Calculated properties

Calculations on Pt3Zn2Sb (P-3m1) with OFR2 yield a volume of 16.2 A^3/atom.

With DFT (r2SCAN), we obtain for CrWCl6 (R-3) (remark: not the ground state; doubtful: it includes the strain energy of another functional's geometry) a formation energy from the elements of -1.00 eV per atom.

With hybrid DFT (HSE06), we obtain for BaSrCu (I4mm) a calculated bandgap energy of 0.00 eV.

With DFT (r2SCAN), we obtain for K2MgSnS4 (I-42m) (cell parameters taken from K2MgGeS4) a static εr of 7.3.

With hybrid DFT (HSE06), we obtain for BaPdInAl (R3m) a volume of 27.4 A^3/atom.

Calculations on BaCuO2 (Cmcm) with DFT (PBEsol) yield a formation energy from the elements of -1.72 eV per atom.

With DFT (r2SCAN), we obtain for CaCu2O4 (I41/a) a lowest ω_opt(Γ) (< 0 if imaginary) of 172.6 cm-1, an average κL at room temperature of 16.33 W/m·K, a κph(300 K) perpendicular to the c axis of 14.77 W/m·K, a c-axis lattice thermal conductivity at room temperature of 19.45 W/m·K and a mean κ_lat of the monoisotopic crystal at room temperature of 16.54 W/m·K.

Calculations on MnFe3Al6 (Amm2) with PBEsol+DMFT yield a calculated bandgap energy of 0.00 eV.

Calculations on WC-type hafnium monosulfide (biaxial ε∥ = -1.2%, (11-20) plane) with PET-MAD-S 1.6 (machine-learned potential) yield a volume of 16.8 A^3/atom.

Calculations on monoclinic hafnium oxide (P21/c) (biaxial ε∥ = +1%, (010) plane) with PET-OMat-S (machine-learned potential) yield a ΔE vs. the undeformed cell of 2.195 meV/atom and an average in-plane stress (tensile positive) of 3.034 GPa.

In the lab, ScNbO4 (P2/c) shows an optical gap of 4.8 eV (from a fit with excitons, not a Tauc plot, at room temperature, by diffuse reflectance, on a powder). With DD-r2SCANH, we obtain for ScNbO4 (scandium niobate) (Cmc21) a calculated min. direct gap of 5.283 eV.

With DFT (r2SCAN), we obtain for BaCdIn3 (I-4m2) (+2% uniaxial strain along [100]) a lowest ω_opt(Γ) (< 0 if imaginary) of 26.42 cm-1.

With hybrid DFT (HSE06), we obtain for InGaAl2Sb4 (P-4m2) (external pressure of 3 GPa) a calculated bandgap energy of 1.27 eV.

With DFT (LDA), we obtain for beta-arsenic telluride (-1.5% uniaxial strain parallel to [0001]) a lowest ω_opt(Γ) (< 0 if imaginary) of 47.50 cm-1.

Calculations on CaSnPbTe3 (Imm2) with SCAN+rVV10 yield a formation energy from the elements of -0.79 eV per atom.

Calculations on Al2PSb (I-42d) with DFT (LDA) yield a volume of 23.8 A^3/atom.

Calculations on delta-tungsten mononitride (P-6m2) with DFT (r2SCAN) yield a mean density of states in a window of roughly ±0.2 eV centred on EF of 0.494 states/eV per atom and a mean magnitude of the group velocity on the Fermi surface of 7.363 10⁵ m/s.

With DFT (PBEsol), we obtain for AgCuAl2Se4 (I-42m) an electron band mass of 0.10 mₑ.

With PBEsol+U, we obtain for NiSiO3 (R-3) (-2.25% uniaxial strain along [0001], other dimensions held) a largest on-site spin moment of 1.789 Bohr magnetons.

With HSEsol+SOC, we obtain for LiCu3TiTe4 (P-43m) a volume of 24.5 A^3/atom.

Calculations on KRb2P (Fm-3m) with optPBE-vdW (remark: without LO-TO splitting) yield a highest-frequency Γ mode without LO–TO splitting of 125 cm-1.

With r2SCAN+D3(BJ), we obtain for SbP3S2Se4 (Cm) (remark: doubtful: the gap is so narrow that the bands may be inverted) a reciprocal of the direction-averaged inverse hole effective mass of 0.357 mₑ.

Calculations on AuGeAs (R3m) with DFT (LDA) yield a calculated bandgap energy of 0.38 eV.

Calculations on InAl3As4 (Amm2) with M11 yield a calculated bandgap energy of 5.91 eV.